{"compound": "YAgSi", "space_group": "No. 189", "method": "PBEsol", "remark": "doubtful", "resistivity at 300 K [μΩ cm]": 57.7}
{"compound": "CuF₃", "space_group": "No. 12", "method": "r²SCAN+SOC", "largest spin moment on one atom [μB]": 1.125, "largest orbital moment on one atom, in size [μB]": 0.068}
{"compound": "CaAuZn₃", "space_group": "No. 107", "method": "PBEsol", "resistivity times mean free path, ρλ (along c) [10⁻¹⁶ Ω m²]": 12.50}
{"compound": "NaLa₂C₃O₉F", "space_group": "No. 187", "method": "r2SCAN", "remark": "doubtful: two programs disagree under PBEsol", "electron effective mass [m_e]": 2.89}
{"compound": "Ga₆P₂AsSb₃", "space_group": "No. 156", "system": "ε_[0001] = +2.4%, uniaxial", "method": "GAM", "lowest optical phonon at the zone centre (negative if imaginary) [cm⁻¹]": 31.10}
{"compound": "HfNiCuSi₂", "space_group": "No. 119", "method": "SevenNet-0 (machine-learned potential)", "formation energy [eV/atom]": -0.62}
{"compound": "Hg₄ZnS₅", "space_group": "No. 119", "system": "ε_[100] = -0.5%, uniaxial", "method": "PET-OMAD-S (machine-learned potential)", "volume [Å³/atom]": 23.9}
{"compound": "Pb5S4Se", "space_group": "R3m", "system": "on the lattice of Hg5S4Se", "method": "HSE06", "calculated smallest direct gap [eV]": 0.779}
{"compound": "Ca₂BiSb₂", "space_group": "No. 71", "system": "(100) plane strained biaxially by +2.4%", "method": "PET-MAD-S 1.6 (machine-learned potential)", "remark": "without LO-TO splitting", "highest zone-center phonon [cm-1]": 167}
{"compound": "HfZrAl₄", "space_group": "No. 216", "method": "MS-B86bl", "formation energy [eV/atom]": -0.49}
{"compound": "LaAuSn", "space_group": "No. 186", "system": "+2% equibiaxial strain in (0001), other strain components zero", "method": "PBEsol", "lowest optical phonon at the zone centre (negative if imaginary) [cm⁻¹]": 53.73}
{"compound": "Eu2Pd4AsP3", "space_group": "Amm2", "method": "PET-OMat-S (machine-learned potential)", "formation energy [eV/atom]": -0.89}
{"compound": "AgCuCdSnSe4", "space_group": "I-4", "method": "HSE06", "calculated smallest direct gap [eV]": 0.593}
{"compound": "Bi₃SbO₂Se₄", "space_group": "No. 8", "method": "PBEsol", "transverse speed of sound in a polycrystal [km/s]": 1.626, "elastic Debye temperature [K]": 187.8}
{"compound": "La₂PtNiZn₄", "space_group": "No. 38", "method": "SevenNet-l3i5 (machine-learned potential)", "volume [Å³/atom]": 20.0}
{"compound": "BaS3", "space_group": "P-421m", "system": "+0.5% biaxial strain in the (001) plane", "method": "vdW-DF-C09", "volume [Å³/atom]": 24.1, "observed": "unstrained BaS3 (P21212): volume = 24.16 Å³/atom (diffraction)"}
{"compound": "CdHgSTe", "space_group": "No. 25", "system": "(001) plane strained biaxially by +0.8%", "method": "Stillinger-Weber (force field)", "volume [Å³/atom]": 29.2}
{"compound": "CoRh₃Se₈", "space_group": "No. 166", "method": "PBEsol+DMFT", "largest lasting moment of a d shell in the paramagnet [μB]": 0.113, "largest instantaneous moment of a d shell [μB]": 1.334, "mass enhancement of the quasiparticles": 1.089}
{"compound": "SrLaIr4", "space_group": "F-43m", "method": "PBEsol", "volume [Å³/atom]": 18.6}
{"compound": "Rb2SBr6", "space_group": "Fm-3m", "method": "HSE06", "volume [Å³/atom]": 33.2}
{"compound": "CoPtNi₂N", "space_group": "No. 123", "method": "LDA", "remark": "not the ground state", "density of states within about 0.4 eV of the Fermi level [states/eV per atom]": 1.442, "largest spin moment on one atom [μB]": 0.941}
{"compound": "In₄Se₃S", "space_group": "No. 160", "system": "under 1.5 GPa", "method": "rVV10", "remark": "without LO-TO splitting", "highest zone-center phonon [cm-1]": 255}
{"compound": "Rh₃Ga₂Al", "space_group": "No. 123", "system": "fixed Co₃Ga₂Al cell", "method": "r2SCAN", "density of states within about 0.2 eV of the Fermi level [states/eV per atom]": 0.241}
{"compound": "PdNiO₂", "space_group": "No. 166", "system": "+1% equibiaxial strain in (0001), other strain components zero", "method": "r2SCAN", "mean distance to the nearest neighbour [Å]": 1.951, "shortest distance from Ni to its first shell of neighbours [Å]": 1.932, "longest distance from Ni to its first shell of neighbours [Å]": 1.932}